Calculated properties

We ran r²SCAN on Fe2Pt3Al (space group #10) and found that its modulus of elasticity in shear is 84 GPa and its E is 222 GPa. When Sr8HgSn7O24 (space group #2) is calculated with r2SCANh, the maximum local moment m_max is 0.44 μB and the magnetization is 0.00 T. When Ta2PdB (space group #63) is calculated with GGA-PBEsol, the V/N is 14 Å^3/atom. When NdCuGe (space group P63/mmc) is calculated with r²SCAN (remark: 4f moments left out), the magnetic moment per atom is 0.0 μB/atom. We ran HSE on GaNbO4 (space group C2/m) and found that its V/N is 12 Å^3/atom. Experiment gives GaNbO4 (C2) a volume of 12.59 Å³/atom (diffraction). We ran r²SCAN on Ca5Ir3O12 (space group #189) and found that its density is 6.57 g/cm³, its energy above the convex hull of competing phases is -27 meV per atom, its cohesive energy is 5.45 eV per atom and its density of states at the Fermi level is 0.15 per eV per atom. We ran r²SCAN on W16Mo15Sb (space group #71) and found that its bulk elastic modulus is 290 GPa. We ran PBE0 on Lu8InAl7O24 (space group #2) and found that its density is 8.43 g/cm³ and its energy above the convex hull of competing phases is 44 meV per atom. When InSi54As18 (space group #164) is calculated with r²SCAN, the density is 2.97 g/cm³, the energy above the convex hull of competing phases is 45 meV per atom, the cohesive energy is 4.22 eV per atom and the density of states at the Fermi level is 0.14 per eV per atom. When Ca3Al2Te2O12 (space group #142) is calculated with r²SCAN, the bulk elastic modulus is 98 GPa. When Y3Ge5(031) surface (space group #43) is calculated with r²SCAN, the surface energy per unit area is 0.8 J m⁻². When Ca4InBi (space group #26) is calculated with r2SCAN+rVV10, the magnetic moment per atom is 0.0 μB/atom. When ZrTa2SnC2 (space group #166) is calculated with r²SCAN, the density is 10.91 g/cm³, the energy above the convex hull of competing phases is 55 meV per atom, the cohesive energy is 7.34 eV per atom and the density of states at the Fermi level is 0.35 per eV per atom. When Ba2CuPaO6 (space group Fm-3m) is calculated with r²SCAN, the V/N is 15 Å^3/atom. We ran r²SCAN on Ti3Mo2 (space group R-3m) and found that its density is 6.94 g/cm³, its energy above the convex hull of competing phases is 49 meV per atom, its cohesive energy is 5.11 eV per atom and its density of states at the Fermi level is 1.17 per eV per atom. We ran r²SCAN on K3AlO3 (space group #12) and found that its bulk elastic modulus is 46 GPa. We ran HSE on K6Mo2O9 (space group #164) and found that its theoretical Eg^dir is 2.86 eV. We ran r2SCAN+U on vanadyl molybdate (space group #85) and found that its theoretical Eg^dir is 1.86 eV. As measured, it has an optical gap of 0.9 eV (direct allowed extrapolation, lower of two edges, photoacoustic spectroscopy). When CoFeSi2O6 (space group P21/c) is calculated with r2SCAN+U, the magnetic moment per atom is 0.0 μB/atom. We ran r²SCAN on Ga2TaSbO8 (space group P2/c) and found that its density is 7.42 g/cm³, its energy above the convex hull of competing phases is 19 meV per atom and its cohesive energy is 5.43 eV per atom. When Co3PtAl4 (space group #166) is calculated with r²SCAN, the magnetic moment per atom is 0.0 μB/atom. When bct indium metal(101) surface is calculated with r²SCAN, the electron work function is 3.9 eV. Experiment gives In (tetragonal, I4/mmm) a work function of 4.12 eV. When Ba5Ru2O9I2 (space group #166) is calculated with r2SCAN+rVV10, the formation energy per atom is -2.3 eV per atom. We ran r²SCAN on CaHgMo2O8 (space group #82) and found that its formation energy per atom is -2.1 eV per atom.